| Crystal | Symmetry | System | Method | Result | experiment |
|---|---|---|---|---|---|
| AlGaInYSb<sub>4</sub> | Pm | - | DD-r2SCANH | calculated VBM–CBM gap 0.90 eV | - |
| MoS<sub>2</sub> | R-3m | - | r2SCAN+rVV10 | lattice parameter along the a axis 3.191 Å; length of lattice vector c 18.32 Å; crystal density 4.937 g cm⁻³; mean NN distance 2.419 Å; average nearest-neighbor distance around Mo (CN = 6) 2.419 Å | MoS2 (P63/mmc): density = 5.024 g/cm³ |
| InGa3P2As2 | P3m1 | at 4 GPa | PET-MAD-S 1.6 (machine-learned potential) | lowest optical-branch frequency at the BZ center (negative for an imaginary mode) 45.59 cm^-1 | - |
| CdHgC<sub>4</sub>N<sub>4</sub>S<sub>4</sub> | I-4 | uniaxially strained by +3% along [100], zero transverse strain | SCAN0 | calculated direct band gap 4.634 eV | unstrained CdHgC4N4S4 (I-4): band gap = 3.27 eV |
| HfZr2C3 | P3m1 | +1.6% biaxial strain in the (0001) plane, other dimensions held | HSE06 | mean NN distance 2.204 Å; minimum distance from C to its nearest neighbors 2.191 Å; largest C–ligand distance in the first coordination shell 2.220 Å | - |
| InCs<sub>3</sub>P<sub>2</sub> | Ibam | - | r2SCAN | lowest optical-branch frequency at the BZ center (negative for an imaginary mode) 33.18 cm^-1 | - |
| PtCoRuW | Pmmm | at the lattice parameters of WRuCoNi | HSE06 | calculated VBM–CBM gap 0.00 eV | - |
| Mo<sub>2</sub>GeN | P6<sub>3</sub>/mmc | - | HSE06 | density of electronic states g(E) within roughly 0.2 eV on either side of the Fermi level 0.761 states/eV per atom | - |